Simulation summary

crystal, space group, case, experiment, theory, remark, formation energy [eV per atom]
MnFeNi2, R3m, -, -, optPBE-vdW, doubtful: it includes the strain energy of another functional's geometry, 0.05
Rh6Co2Ru, No. 71, -, -, MACE-MPA-0 (machine-learned potential), -, 0.07
YRuSn3, I4mm, -, -, r²SCAN+SOC, doubtful: it includes the strain energy of another functional's geometry, -0.34
Ca3Ag2, P4/mbm, -, -, PET-OMAD-S (machine-learned potential), -, -0.27
BaLa3, P4/mmm, -, -, PBEsol, -, 0.07
Mg2SrAs2, No. 164, -, -, PBEsol, -, -0.96
Nb4TiTa4, No. 69, -, -, HSE06, -, 0.03
AgMgCl3, No. 11, -, -, HSE06, doubtful: it includes the strain energy of another functional's geometry, -1.43
TiZrS2Se2, No. 10, "nanosheet, 1-layer slab", -, rev-vdW-DF2, -, -1.34
Nb2Si, No. 140, -, -, LDA, doubtful: it includes the strain energy of another functional's geometry, -0.60
SnTiHfSe2S4, No. 8, -, -, r²SCAN+D3(BJ), -, -1.24
CaMg2Al2N4, Cm, -, -, AM05, doubtful: it includes the strain energy of another functional's geometry, -1.22
Ag2PtMg6, No. 164, -, -, WC, doubtful: it includes the strain energy of another functional's geometry, -0.31
CuSe2, P63/mmc, -, "CuSe2 (Pnnm): formation enthalpy = -43.1 kJ/mol, or -0.149 eV per atom (at 298 K, by calorimetry)", SCAN+rVV10, doubtful: it includes the strain energy of another functional's geometry, -0.09
In3Pt2Y2, No. 12, -, -, r²SCAN+SOC, -, -0.91
In2Ti5Ta, No. 139, -, -, PET-OMAD-S (machine-learned potential), -, -0.15